Calculated properties

According to M06-SX, a neutral H interstitial in CoPbO6At (P312) (27-atom cell) has a calculated widest gap near the Fermi level of 1.435 eV, a calculated gap between filled and empty levels of 1.435 eV and a net spin moment of the cell of 1 μB. At the hybrid DFT (HSE06) level, Sr2TaN3 (C2/c) shows a lattice constant a of 6.020 Å, a lattice constant b of 11.27 Å, a lattice constant c of 12.59 Å and a β of the conventional cell of 92.15 °. Experiment gives it a = 6.005, b = 11.313, c = 12.603 Å (X-ray powder diffraction, on the paper's own axes). At the DFT (r2SCAN) level, an Ag-on-Ru substitution in Cr-Ru-Ir compound CrRuIr6 (P4/mmm) (1 in 4) shows a density of states within about 0.4 eV of the Fermi level of 0.843 states/eV per atom, a spin polarisation near the Fermi level of 12.15 % and a largest spin moment on one atom of 2.560 μB. At the hybrid DFT (HSE06) level, a (10-10)-oriented beta-tellurium(VI) oxide surface (5.7 Å film) shows a mean distance to the nearest neighbour of 1.809 Å, a distance between the film's outermost nuclei of 6.543 Å and a shortest distance between two atoms of 1.753 Å. According to DFT (LDA), a neutral Ga interstitial in La2Cu4Zn3Ga (P-4m2) (30-atom cell, from the pure elements) (remark: doubtful: it includes the strain energy of another functional's geometry) has a formation energy of 0.01 eV. According to DFT (r2SCAN), a Cl-on-C substitution in titanium aluminum carbide (Ti3AlC) (R-3m) (1 in 7) has a density of states within about 0.4 eV of the Fermi level of 0.806 states/eV per atom. At the MGGAC level, a (100)-oriented Ba2MgB2S6 surface (C2/m) (9.9 Å film) shows an electron affinity of 2.07 eV. According to HSE06+D3, a two-dimensional crystal of ordered Zr0.5Ti0.5I2 (Cm) (1 layer) has an electron affinity of 3.86 eV. According to HSE12s, a neutral missing Ca atom (3-fold site) in Ca-Bi compound Ca5Bi3 (P63/mcm) (32-atom cell) has a density of states within about 0.4 eV of the Fermi level of 0.175 states/eV per atom. At the DFT (r2SCAN) level, the Ba-La-Pd-Ga compound BaLaPd2Ga2 (P-3m1) shows a lattice constant a of 4.486 Å and a lattice constant c of 8.618 Å. At the BEEF-vdW level, a neutral Ni vacancy in Ni2Cu7 (P-31m) (27-atom cell) shows a density of states within about 0.4 eV of the Fermi level of 0.524 states/eV per atom. According to DFT-PBEsol, scandium orthoarsenate (ScAsO4) (Cmcm) has an electron effective mass of 0.73 electron masses. According to TM, V substituting for Ir in IrO2 (P42/mnm) (1 in 8) (remark: doubtful: it includes the strain energy of another functional's geometry) has a substitution energy of -4.58 eV. According to HISS, GaAl3AsP2Bi (Cm) has a bulk modulus of 77 GPa. According to r2SCAN+rVV10+SOC, a neutral Ca vacancy (site 2 of 3) in SrCa5Ag6 (P2/m) (24-atom cell, from the pure elements) (remark: doubtful: it includes the strain energy of another functional's geometry) has a formation energy of 0.89 eV. According to HSE12s+SOC, a (110)-oriented TaWGe2Si2 surface (P4/mmm) (9.3 Å film) has a density of states within about 0.2 eV of the Fermi level of 0.494 states/eV per atom. According to DFT (r2SCAN), the (001) surface of ScTi3 (Pmmn) (10.4 Å film) has a mean distance to the nearest neighbour of 2.829 Å, a distance between the film's outermost nuclei of 9.151 Å and a shortest distance between two atoms of 2.763 Å. At the DFT (r2SCAN) level, a two-dimensional crystal of tin molybdenum selenide (SnMoSe4) (Cm) (2 layers) shows a density of states within about 0.2 eV of the Fermi level of 0.363 states/eV per atom. At the DFT (LDA) level, In2Al5GaTe4S4 (Cm) (remark: doubtful: it includes the strain energy of another functional's geometry) shows a formation energy of -0.52 eV per atom. According to DFT (r2SCAN), the (100) surface of CdSe (Pmmn) (8.6 Å film) has an ionization energy of 6.10 eV. Experiment gives CdSe (wurtzite, P63mc) an ionisation energy of 6.62 eV (photothreshold). At the DFT (LDA) level, TaWMo4RuIr (Pmm2) shows a density of states within about 0.4 eV of the Fermi level of 0.999 states/eV per atom and an energy of mixing from W2Mo4RuIr and Ta2Mo4RuIr in the Pmmm structure of -5.148 meV/atom. According to DFT (r2SCAN), Ti2Ni2Cu2InAl (P-4m2) has a density of states within about 0.4 eV of the Fermi level of 0.489 states/eV per atom. According to PET-OMAD-S (machine-learned potential), ScAu2AgGa2 (P-3m1) has a volume of 17.1 Å³ per atom. According to DFT-PBEsol, rhodium nickel germanide (RhNiGe) (F-43m) has a volume of 14.2 Å³ per atom.